Computed values

According to r2SCAN, Ca2Pt [P-62m] has a reflectance at a wavelength of 450 nm of 35 %, a reflectance at a wavelength of 550 nm of 60 %, a reflectance at a wavelength of 633 nm of 63 % and a reflectance at a wavelength of 650 nm of 62 %.
According to r2SCAN, Mo4V3Nb [P4/mmm, tetragonal] has a shear modulus of 68.7 GPa, an elastic modulus of 188 GPa, a ν of 0.37, a density of 8.77 g/cm^3, a bulk modulus of 233 GPa and a universal anisotropy index A^U of 1.2.
According to r2SCAN, In2Ni9V [P4/mmm, tetragonal] has a V 3d PDOS at EF (states/eV/V atom) of 0.23, a Ni 3d PDOS at EF (states/eV/Ni atom) of 0.64, an In 5s PDOS at EF (states/eV/In atom) of 0.048 and an In 5p PDOS at EF (states/eV/In atom) of 0.093.
At the HSE06 level, ordered LuSBr0.5Cl0.5 [Pmm2, orthorhombic] shows a computed direct gap Eg^dir of 3.83 eV and a computed E_gap with SO coupling of 3.76 eV.
At the HSE06 level, TaTiCuS4 [Imma, orthorhombic] shows a maximum absolute local magnetic moment on Ti (atomic-sphere integration) of 0.75 Bohr magnetons.
At the r2SCAN level, Bi14O20(SO4) [Cm] shows a density of 8.47 g/cm^3.
At the r2SCAN level, hexagonal Sm2O3 [P-3m1, trigonal] shows a shear modulus of 50.6 GPa, an elastic modulus of 136 GPa, a ν of 0.34, a density of 7.89 g/cm^3, a bulk modulus of 138 GPa and a universal anisotropy index A^U of 3.6. In experiments on Sm2O3 (C2/m), the shear modulus is 54.8 GPa (polycrystal, room-temperature moduli extrapolated linearly to zero porosity) and the bulk modulus is 125 GPa (polycrystal, fit of published Young's and shear moduli to zero porosity and 0 degC). In experiments on Sm2O3 (phase not stated), the Young's modulus is 183 GPa (293 K), the Poisson's ratio is 0.32 (293 K) and the density is 7.43 g/cm³ (approximate).
According to r2SCAN shifted to the HSE06 gap, Mo2PuLi2O10 [P-1, triclinic] has a threshold energy for direct absorption of 1 per micrometer of 3.79 eV, a computed onset–gap separation (E_onset − E_gap) of 0.35 eV, a threshold energy for direct absorption of 10 per micrometer of 4.38 eV, an α at 589 nm (direct transitions only) of 0.00 per μm and an ideal solar conversion efficiency of a 0.5 micron thick PV cell without phonon-assisted absorption of 0.4 %.